First-principles data

When tetragonal manganese tungsten oxide (MnWO4) (space group I-4m2, no. 119) is calculated with r2SCAN+U, the largest sphere-integrated spin magnetisation is 4.14 μB. Experimentally, MnWO4 (wolframite, monoclinic P2/c) has an ordered moment of 4.5 μB (for Mn, 9 K, neutron diffraction).

We ran r2SCAN meta-GGA on cubic V-Fe-Pd compound V6FePd (space group Pm-3, no. 200) and found that its largest sphere-integrated spin magnetisation is 1.96 μB.

We ran r2SCAN+U on orthorhombic Mn2O3F (space group Amm2, no. 38) and found that its largest sphere-integrated spin magnetisation is 3.23 μB.

When tetragonal scandium iron carbide (ScFeC2) (space group P4/nmm, no. 129) is calculated with r2SCAN meta-GGA, the largest sphere-integrated spin magnetisation is 2.14 μB.

We ran r2SCAN+U on trigonal thallium magnesium nickel fluoride (Tl3Mg2NiF9) (space group P-3m1, no. 164) and found that its largest sphere-integrated spin magnetisation is 1.77 μB.

When cubic Hf-Co-Rh-In compound HfCoRhIn (space group F-43m, no. 216) is calculated with r2SCAN meta-GGA, the largest sphere-integrated spin magnetisation is 1.52 μB.

When monoclinic Gd(OH)2Cl (space group P2_1/m, no. 11) is calculated with r2SCAN meta-GGA, the largest sphere-integrated spin magnetisation is 6.89 μB.

When tetragonal strontium manganese vanadium oxide (SrMn2V2O8) (space group I4_1cd, no. 110) is calculated with r2SCAN+U, the largest sphere-integrated spin magnetisation is 4.11 μB, the average spin splitting in the highest 1 eV of occupied states is 0.004 eV, the mean spin splitting ⟨ΔEs⟩ of the empty bands (lowest 1 eV) is 0.004 eV and the energy of the lowest competing magnetic order relative to the lowest altermagnetic order is 0.9 meV per magnetic atom.